First-principles data

cubic MnAuGe (#216); r2SCAN; maximum local magnetic moment: 4.15 μB; magnetic polarization J: 0.85 T; magnitude of the spin polarisation P at the Fermi energy: 35 %; FM stabilisation energy against the most favourable competing order: 125 meV per magnetic atom
orthorhombic VP₂O₇ (#43); r²SCAN+U; volume: 13 Å3/atom [experimental value: VP2O7 (P21): volume = 12.38 Å³/atom (diffraction)]